DFT results

According to DFT-PBEsol, trigonal Cu4In3GaO8 (space group No. 164) (+1.5% biaxial strain parallel to (0001)) has an electron effective mass of 0.49 m_0.

According to DFT-PBE, orthorhombic NbMnP (space group No. 62) has a cell length a of 6.180 Å, a b-axis lattice constant of 3.588 Å and a cell length c of 7.165 Å. As measured, it has a = 6.166, b = 3.533, c = 7.22 Å (orthorhombic Pnma, 9 K, Pnma setting, diffraction, on the paper's own axes).

According to rigid-ion Morse (force field), tetragonal SrCaZrTiO6 (space group No. 82) ([100] axis strained uniaxially by +1%) has a strain-induced change in total energy of 0.806 meV atom⁻¹ and a uniaxial stress σ (positive in tension) of 2.033 GPa.

According to DFT-PBE, orthorhombic InAl5N2As4 (space group No. 25) has a near-Fermi-level density of states (DOS, window half-width ≈ 0.4 eV) of 0.047 states/eV per atom.

At the PW91 level, tetragonal Sr2ZrSnO6 (space group No. 123) shows a V/N of 14 Å³/atom.

At the PET-MAD-S 1.6 (machine-learned potential) level, monoclinic Pt2Co2GeSi3 (space group No. 6) (+2.4% biaxial strain parallel to (001)) shows a V/N of 14 Å³/atom.

According to MACE-MPA-0+D3(BJ) (machine-learned potential), orthorhombic W3MoTe8 (space group No. 25) has a bulk modulus B of 45 GPa.

According to DFT-PBEsol, trigonal FeCoNi (space group No. 156) has a V/N of 11 Å³/atom.